Calculated properties

Crystal & Symmetry & System & observed & Functional & Remark & Theoretical smallest direct gap [eV] \\
\hline
wurtzite cadmium telluride & #186 & +2% (11-20) biaxial strain, out-of-plane dimension fixed & CdTe (P63mc): band gap = 1.47 eV (film, UV-Vis absorption) & DFT (PBEsol) & - & 0.505 \\
orthorhombic AlAs4B3 & #44 & - & - & DFT (r2SCAN) & - & 1.016 \\
MoSeS & P-3m1 & +1.6% biaxial strain in the (0001) plane, other dimensions held & - & GFN1-xTB (tight binding) & doubtful: it relaxed to a cell whose proportions differ from the given one's by over 8% & 0.469 \\
4H-SnS2 & P63mc & - & SnS2 (CdI2 type (C6), P-3m1): smallest direct gap = 2.88 eV (direct transition, optical absorption) & LAK & - & 2.105 \\
GaN & P63/mmc & at 1.5 GPa & GaN (wurtzite, P63mc) at ambient pressure: band gap = 3.4 eV (optical) & HSEsol & - & 2.669 \\
hexagonal Mo2SeTe3 & #187 & - & - & rev-vdW-DF2 & - & 0.535 \\
Ga3AlN4 & Pm & -3% biaxial strain in the (001) plane, other dimensions held & Ga3AlN4 (alloy, P63mc): band gap = 3.95 eV (film, 106 nm, 300 K, spectroscopic ellipsometry) & PBE0@PBE & - & 4.593 \\
Ge3Si3N8 & C2 & - & - & DFT (PBEsol) & - & 3.049 \\
tetragonal GeHfO8SiZr & #82 & +2.25% strain applied along the [100] axis & - & HSE06@PBE & - & 6.142 \\
monoclinic Ag2GeO6Rb2Si & #5 & lattice fixed to that of K2Ag2SiGeO6 & - & hybrid DFT (HSE06) & - & 3.004 \\
3R-WS2 & R3m & - & smallest direct gap = 2.06 eV (3R, 77 K, A exciton transition energy, exciton binding not added) & vdW-DF-C09 & - & 1.966 \\
S4SnZr & - & two-dimensional structure, +1% in-plane biaxial strain & - & DFT (PBE) & - & 0.779 \\